| Formula | Space group | Case | Theory | Remark | Result | lab value |
|---|---|---|---|---|---|---|
| C₂Ge₃Pb₅ | R3m | 4 GPa | optPBE-vdW | - | average DOS within approximately ±0.2 eV of the Fermi level 0.249 states/eV per atom | - |
| Al₂Co₂PbSi | Imma | lattice fixed to that of Co₂Al₂SiGe | HISS | - | theoretical E_gap 0.00 eV | - |
| Bi₂CaO₆Sn | R3 | - | r²SCAN0+SOC | - | theoretical direct gap Eg,dir 4.670 eV | - |
| ordered Sr₀.₅Ca₀.₅LiSn | P3̄m1 | - | HSE06 | - | formation energy from the elements -0.53 eV/atom | - |
| H₂HfSe | Pmn2₁ | ε_[100] = +2%, uniaxial | PBEsol | - | softest optical mode frequency at q = 0 (negative if unstable) 89.90 1/cm | - |
| SrY₃Zn₂ | P4/mmm | lattice fixed to that of SrCa₃Zn₂ | LDA (VWN) | - | average DOS within approximately ±0.2 eV of the Fermi level 1.536 states/eV per atom | - |
| AlNi₇ | I4/mmm | +1.5% (100) biaxial strain | PBEsol | - | softest optical mode frequency at q = 0 (negative if unstable) 142.0 1/cm | - |
| BiS₃Sb | Pmn2₁ | - | r²SCAN+rVV10 | - | theoretical direct gap Eg,dir 1.504 eV | - |
| Be₅Zn | F4̄3m | - | MACE-MPA-0 (machine-learned potential) | - | B0 119 GPa | - |
| Hf2WAu | P4/mmm | - | PET-OMat-S (machine-learned potential) | - | shear modulus (VRH average) 51.45 GPa; E_VRH 138.7 GPa; second-order elastic constant C11 218.1 GPa; second-order elastic constant C12 139.5 GPa; second-order elastic constant C13 123.8 GPa; second-order elastic constant C33 172.3 GPa | - |
| ordered Mg₀.₂₅Hg₀.₂₅Zn₀.₅S | R3m | under biaxial strain of +2.4% in the (0001) plane, other dimensions fixed | TASK | - | theoretical direct gap Eg,dir 2.041 eV | - |
| Cl₅FFr₂GaNa | I4mm | - | PBEsol | - | B0 23 GPa | - |
| AsNi₅Si | P4/mmm | - | LAK | - | volume per atom 12.1 A^3/atom | - |
| ordered AgSe₀.₅S₀.₅ | Cm | - | HSE06 | doubtful: it relaxed to a cell whose proportions differ from the given one's by over 8% | theoretical E_gap 0.00 eV | - |
| Ga₆MgZr | P4/mmm | - | HSE06 | - | theoretical E_gap 0.00 eV | - |
| alpha-cristobalite O₂Si | P4₁2₁2 | +1% (100) biaxial strain | r²SCANh | - | theoretical direct gap Eg,dir 7.089 eV | unstrained O2Si (P42/mnm): optical gap = 8.75 eV (single crystal, 290 K, optical absorption threshold) |
| Co₂GeLaSi | I4mm | - | PBEsol | - | bulk resistivity × MFP, basal plane 18.57 10⁻¹⁶ Ω m²; ρλ along the c-axis 8.984 10⁻¹⁶ Ω m²; Poisson's ratio νH in the Hill approximation 0.258; longitudinal sound velocity vl (polycrystalline) 5.532 km/s; transverse elastic wave velocity in the polycrystal 3.161 km/s; Debye temperature (elastic) 414.6 K | - |
| Nb₁₀NiRe | I4/mmm | - | PBEsol | without LO-TO splitting | highest optical phonon frequency at Γ 245 1/cm | - |
| BiCs₃Nb₂O₉ | P3̄m1 | - | PBEsol | without LO-TO splitting | highest optical phonon frequency at Γ 714 1/cm | - |
| AcH₆Rh | R3̄m | -3% (0001) biaxial strain | r²SCAN+D3(BJ)-ATM+SOC | - | energy difference ΔE with respect to the unstrained lattice 8.717 meV atom⁻¹; average in-plane normal stress (+ tensile, − compressive) -4.809 GPa | - |
| MgHfIr2 | Fm-3m | - | r2SCAN | - | B0 206 GPa | - |
| Au₂Mo₃Ta | Amm2 | - | r2SCAN | - | formation energy from the elements 0.08 eV/atom | - |
| La₂O₂PPd₂Sb | P4mm | - | r2SCAN | - | average DOS within approximately ±0.2 eV of the Fermi level 0.412 states/eV per atom; shear modulus (VRH average) 35.92 GPa; E_VRH 94.44 GPa; second-order elastic constant C11 157.1 GPa; second-order elastic constant C12 58.76 GPa; second-order elastic constant C13 67.66 GPa | - |
| ordered Zn₀.₇₅Cd₀.₂₅S₀.₅Se₀.₅ | Cm | - | PBEsol | - | mh* (harmonic average over directions) 0.313 m₀; shear modulus (VRH average) 25.65 GPa; E_VRH 68.18 GPa; ω_max(Γ) of the simulation cell 308.0 1/cm; energy relative to the composition-weighted average of Cd₂SSe and Zn₂SSe in their Cm forms 8.594 meV atom⁻¹; Poisson's ratio νH in the Hill approximation 0.329 | - |